DFT results

Calculations on Fe5Co (space group P4/mmm) with r²SCAN yield a Drude plasma frequency of 6.24 eV, a root mean square (RMS) electron velocity on the Fermi surface of 5.66 ×10⁵ m/s, a ρλ of 9.11 ×10⁻¹⁶ Ω m², a minimum plasma frequency of 6.09 eV, a largest intraband plasma frequency of 6.32 eV and a resistivity × MFP along the best axis of 8.25 ×10⁻¹⁶ Ω m². With r2SCAN + spin-orbit coupling, we obtain for RbBe2InF8 (space group C2/m) an Eg (r2SCAN+SOC) of 6.00 eV. With r2SCAN+U, we obtain for GeV2O6 (space group P-1) an incompressibility of 153 GPa. Calculations on CuAu5Si (space group P4/mmm) with r²SCAN yield a ΔHf of 0.00 eV/atom. With r2SCAN shifted to the HSE06 gap, we obtain for BaAuF6 (space group C2/m) a static refractive index n(0) of 1.71, an ε_inf of 2.92, a refractive index at 589 nm of 1.78, a Δn (long-wavelength limit) of 0.189, an optical anisotropy Δn (589 nm) of 0.263 and a threshold energy for direct absorption of 1 per micrometer of 2.67 eV. Calculations on Ca(NH3)2Cl2 (space group Imma) with r2SCAN+rVV10 yield a calculated bandgap energy of 5.53 eV. With r²SCAN, we obtain for ScInSn (space group P21/c) a bulk resistivity times mean free path along the axis where the product is largest of 30.0 ×10⁻¹⁶ Ω m². In experiments on WCoB (Pnma), the volume is 10.20 Å³/atom (diffraction). Calculations on WCoB (space group P21/m) with r²SCAN yield an average volume per atom of 10.1 A^3/atom.